DFT results

HfMgN2 (space group R-3m), at the lattice parameters of MgTiN2 / HSE06 / computed band gap 1.70 eV
rhombohedral barium titanate / mBEEF / computed band gap 3.05 eV [measured: BaTiO3 (tetragonal, P4mm): band gap 3.3 eV]
H2SeCl (space group P1) / optB86b-vdW / computed band gap 2.64 eV
ordered Mg0.5Zn0.5PbBr4 (space group C2/m) / r2SCAN+rVV10 / computed band gap 3.01 eV
SnNi8 (space group I4/mmm) / AM05 / computed band gap 0.00 eV
strontium zirconate (space group Pnma), (001)-plane biaxial strain: +2% / GW (G0W0 from r2SCAN) / computed band gap 5.30 eV
GaTlLa4Mg2N2 (space group I4/mmm) / HISS / computed band gap 0.00 eV
CsCaInBr2Cl4 (space group C2) / PBEsol / computed band gap 3.34 eV
Cu2HfSi2 (space group I4/mmm) / HSE12s+SOC / computed band gap 0.00 eV
ordered Hf0.5Zr0.5IrAs (space group P-4m2) / HSE06 / computed band gap 0.71 eV
TaMoAsP (space group Imm2) / HSE06 / computed band gap 0.00 eV
LiNa2Sb (space group F-43m) / DD-RSH-CAM / computed band gap 1.24 eV
ε-InAu3, under 9 GPa / r2SCAN+SOC / computed band gap 0.00 eV
AlCuRh2 (space group Fm-3m) / HSEsol / computed band gap 0.00 eV
RuLuLiH6 (space group F-43m) / PBEsol / computed band gap 2.61 eV
GaIrHfMg (space group F-43m) / N12-SX / computed band gap 0.00 eV
AlZr2B6 (space group R-3m) / HSE03 / computed band gap 0.00 eV
ordered In0.5Al0.5BP2 (space group Pmm2), under 2.5 GPa / r2SCANh / computed band gap 1.07 eV
ordered Cd0.8Zn0.2Se0.2Te0.8 (space group R3m) / HSE06 / computed band gap 1.27 eV
M-yttrium tantalate (space group C2/c) / DD-RSH-CAM / computed band gap 7.10 eV [measured: optical gap 5.0 eV (single crystal, absorption edge from Tauc plots of polarized transmittance)]
AlTlZnSe3Te (space group P1), -1.5% (001) biaxial strain, out-of-plane dimension fixed / HSE06 / computed band gap 1.32 eV
Ni2W3Ta (space group Fmm2) / BEEF-vdW / computed band gap 0.00 eV
ordered Mo0.125W0.875 (space group P4/mmm) / SCAN+rVV10 / computed band gap 0.00 eV
TaNb2Au6In3 (space group Cmmm) / HSE06 / computed band gap 0.00 eV